{"formula": "Cu2CoSnS4", "sg": "I-42m", "case": "on the r2SCAN structure", "xc": "HLE17", "calculated electronic band gap [eV]": 0.8}
{"formula": "SnGeS3", "sg": "P2_1/c", "xc": "DFT-HSE06", "calculated electronic band gap [eV]": 2.5, "measured": "band gap = 2.23 eV"}
{"formula": "Rh2S3", "sg": "Pbcn", "case": "on the r2SCAN structure", "xc": "r2SCANh", "calculated electronic band gap [eV]": 1.0, "measured": "band gap = 0.8 eV (300 K, thermal activation)"}
{"formula": "potassium mercuricyanide (K2Hg(CN)4)", "sg": "Fd-3m", "xc": "r2SCAN+rVV10, corrected for spin-orbit coupling", "calculated electronic band gap [eV]": 6.2}
{"formula": "zircon-type yttrium chromate(V)", "xc": "r2SCAN0", "calculated electronic band gap [eV]": 3.3}
{"formula": "ferroelectric LiNbO3", "sg": "R3c", "xc": "r2SCANh", "calculated electronic band gap [eV]": 4.9, "measured": "optical gap = 3.78 eV (ferroelectric, direct, optical absorption)"}
{"formula": "Sn2ZnK2Se6", "sg": "P4/ncc", "xc": "HSE06, corrected for spin-orbit coupling", "calculated electronic band gap [eV]": 2.5, "measured": "Sn2ZnK2Se6 (tetragonal): band gap = 1.71 eV"}
{"formula": "terbium(III) nitride (TbN)", "sg": "Fm-3m", "xc": "AM05", "remark": "4f levels left out", "calculated electronic band gap [eV]": 0.0}
{"formula": "Li2SiO3", "sg": "Cmc21", "xc": "PBE0", "calculated electronic band gap [eV]": 7.9}
{"formula": "chalcopyrite CuGaTe2", "sg": "I-42d", "case": "on the r2SCAN+rVV10 structure", "xc": "DD-r2SCANH with spin-orbit coupling", "calculated electronic band gap [eV]": 1.1, "measured": "band gap = 1.24 eV (at about 300 K)"}
{"formula": "gillespite I (FeBaSi4O10)", "xc": "r2SCAN0", "calculated electronic band gap [eV]": 5.3}
{"formula": "ilmenite-type cobalt titanium trioxide", "xc": "PBE+U", "calculated electronic band gap [eV]": 2.6, "measured": "band gap = 2.2 eV"}
{"formula": "Bi12TiO20", "sg": "I23", "xc": "DFT (LDA)", "calculated electronic band gap [eV]": 2.2, "measured": "band gap = 3.1 eV (optical absorption edge)"}
{"formula": "SnAg2BaS4", "sg": "I222", "case": "using the r²SCAN-relaxed structure", "xc": "HSE06 with spin-orbit coupling", "calculated electronic band gap [eV]": 1.4, "measured": "band gap = 1.77 eV (orthorhombic, single crystal)"}
{"formula": "BGSe (BaGa4Se7)", "sg": "Pc", "case": "lattice parameters and atomic positions from r2SCAN+rVV10", "xc": "G₀W₀@r2SCAN", "calculated electronic band gap [eV]": 3.1, "measured": "band gap = 2.91 eV (80 K)"}
{"formula": "Ba6BiB3S12", "sg": "P21/c", "case": "on the r2SCAN+rVV10 structure", "xc": "G₀W₀@HSE06", "calculated electronic band gap [eV]": 4.2}
{"formula": "orthorhombic iridium monosilicide", "xc": "rVV10", "calculated electronic band gap [eV]": 0.0}
{"formula": "xenotime-type lutetium(III) phosphate", "xc": "r2SCANh", "calculated electronic band gap [eV]": 7.9, "measured": "band gap = 8.3 eV"}
{"formula": "MnPSe3", "sg": "R-3", "case": "on the r2SCAN+rVV10 structure", "xc": "r2SCANh", "calculated electronic band gap [eV]": 2.4, "measured": "band gap = 2.29 eV (295 K, optical transmission)"}
{"formula": "tolbachite (copper dichloride)", "xc": "PBE+D3", "calculated electronic band gap [eV]": 0.5}
{"formula": "triclinic cupric tungstate", "sg": "P-1", "case": "using the r²SCAN-relaxed structure", "xc": "G₀W₀@r2SCAN with spin-orbit coupling", "calculated electronic band gap [eV]": 2.5, "measured": "band gap = 2.3 eV (triclinic, wolframite-related, 300 K, optical absorption)"}
{"formula": "orthorhombic elemental iodine", "xc": "revTPSS", "calculated electronic band gap [eV]": 1.1, "measured": "band gap = 1.3 eV"}
{"formula": "SnCdNa2S4", "sg": "C2", "xc": "r2SCAN+rVV10, corrected for spin-orbit coupling", "calculated electronic band gap [eV]": 2.4}
{"formula": "α-tristrontium phosphate", "sg": "R-3m", "xc": "DFT-r2SCAN", "calculated electronic band gap [eV]": 6.5}